Computed values

Q: What does r²SCAN give for HfLiSe₂ (P3̄m1)?
A: The formation energy is -1.5 eV per atom.

Task: estimate the r²SCAN+rVV10 result for MgS₃Zn₂ (Imm2).
Answer: formation energy -1.2 eV per atom

Experimentally, PtSi (Pnma) has a formation enthalpy of -120 kJ/mol (298.15 K).
Task: estimate the r²SCAN result for orthorhombic platinum silicide (Pnma) (NM calculation).
Answer: formation energy -0.7 eV per atom

Q: What does r²SCAN give for MgZr2N (R-3m)?
A: The formation energy is -1.0 eV per atom.

Q: What does HSE give for Cu4TiS4 (I-42m)?
A: The formation energy is -0.8 eV per atom.

Q: What does HSE give for Zr2TlN (P63/mmc)?
A: The formation energy is -1.1 eV per atom.

Q: What does r²SCAN+rVV10 give for MgTe₄Zn₃ (I4̄2m)?
A: The formation energy is -0.6 eV per atom.

Q: What does r²SCAN give for Pb₂STe (R3̄m)?
A: The formation energy is -0.6 eV per atom.

Task: estimate the r²SCAN result for RbSmS2 (R-3m).
Answer: formation energy -2.1 eV per atom

Q: What does r²SCAN give for Cu₄HfTe₄ (P4̄3m)?
A: The formation energy is -0.3 eV per atom.

Q: What does r²SCAN give for beta-ErLiO₂?
A: The formation energy is -3.2 eV per atom.

Q: What does r²SCAN+rVV10 give for As₂SeTe₂ (R3̄m)?
A: The formation energy is 0.0 eV per atom.

Task: estimate the r²SCAN result for NbIrGe (Pnma).
Answer: formation energy -0.6 eV per atom

Task: estimate the r²SCAN result for Zr5GeSb3 (P63/mcm).
Answer: formation energy -0.9 eV per atom

Q: What does r²SCAN give for praseodymium monosilicide (Pnma)?
A: The formation energy is -0.8 eV per atom.

Task: estimate the r²SCAN result for double perovskite Ca₂FeMoO₆.
Answer: formation energy -2.6 eV per atom

Q: What does r²SCAN give for La5Ag2 (C2/c) (no spin)?
A: The formation energy is -0.1 eV per atom.

Q: What does GGA-PBEsol give for SeTaTi (P4/nmm)?
A: The formation energy is -0.8 eV per atom.

Task: estimate the r²SCAN result for Ni₂SbSc₅ (I4/mcm).
Answer: formation energy -0.6 eV per atom

Q: What does r²SCAN+rVV10 give for Ga2SbP (I-42d)?
A: The formation energy is -0.3 eV per atom.

Task: estimate the r²SCAN+rVV10 result for Br₆ClNb₃S (Cm).
Answer: formation energy -1.3 eV per atom

Task: estimate the r²SCAN result for Ba₂Cd₆Ge₃ (P6̄2m).
Answer: formation energy -0.4 eV per atom

Q: What does r²SCAN+rVV10 give for BeCsDyTe₃ (Cmcm)?
A: The formation energy is -1.2 eV per atom.

Measurements on V2C (phase not stated) find a formation enthalpy of -35.4 kcal/mol (298 K).
Task: estimate the r²SCAN result for divanadium carbide (P3̄m1).
Answer: formation energy -0.5 eV per atom